First-principles data

| Compound | Symmetry | Case | Theory | Remark | Result | experimental value |
|---|---|---|---|---|---|---|
| ordered SrTe0.5S0.5 | R-3m | - | r²SCANh | - | calculated energy gap 2.6 eV | - |
| TaSe2 | Pmma | - | r²SCAN+D4 | - | volume per atom 23 Å^3/atom | TaSe2 (P63/mmc): volume 21.75 Å³/atom (diffraction) |
| CeOsSi | P4/nmm | - | DFT (r2SCAN) | - | average surface energy γ_avg of the Wulff particle 1.04 J/m^2; dominant facet family's share of the equilibrium crystal shape (ECS) area 57 %; equilibrium crystal shape (ECS) flatness 2.74; elongation of the equilibrium crystal shape 1 | - |
| BaIn4O7 | Cmcm | - | HSEsol | - | calculated smallest direct band-gap energy E_g,dir 2.46 eV; calculated band gap in the presence of spin-orbit coupling 2.45 eV; D_calc 7.19 g/cm3; energy relative to the most stable decomposition products 96 meV/atom | - |
| Hf2SiAs3 | P-4m2 | H_i defect | r²SCAN+rVV10 | - | H–host binding energy for a single guest atom -0.58 eV; lattice volume expansion due to a single hydrogen interstitial 4.5 Å^3; change in total cell magnetisation on addition of one hydrogen atom 0.00 μ_B | - |
| Na6Ba2SrTe6 | R-3 | - | DFT-PBEsol | - | volume per atom 35 Å^3/atom | - |
| LiCu5Pt6O12 | P2/m | - | DFT (r2SCAN) | - | net spin moment 0.0 Bohr magnetons per atom | - |
| LiBiTeSe | R3m | (0001) surface | r²SCAN+rVV10 | - | surface energy γ 0.3 J/m^2 | - |
| WO3 | Pmn21 | (100) surface | learned potential, on a structure that it relaxed and DFT didn't | - | H2O adsorption energy from a machine learning potential (structure relaxed with that potential, not DFT) -0.27 eV; NH3 adsorption energy from a machine learning potential (structure relaxed with that potential, not DFT) -0.69 eV; ΔE_ads(H2O) − ΔE_ads(NH3) predicted by a machine-learning force field (MLFF) on a structure relaxed by the MLFF rather than DFT 0.42 eV | - |
| BaMgZnSe3 | Cmcm | - | r²SCAN+rVV10 | - | volume per atom 25 Å^3/atom | - |
| Ca2AlTaO6 | P21/c | (001) surface, against: SiC | HSE06, as a correction to r²SCAN | from the mean of two faces 1.8 eV apart; about 2.0 eV more on a face of like energy | ionization energy (HSE06) 6.47 eV; electron affinity χ calculated with HSE06 0.59 eV | - |
| Ti4Nb4Re4Hg3 | I4/mmm | (001) surface, slab: large | DFT (r2SCAN) | - | r²SCAN adsorption energy of H 0.53 eV | - |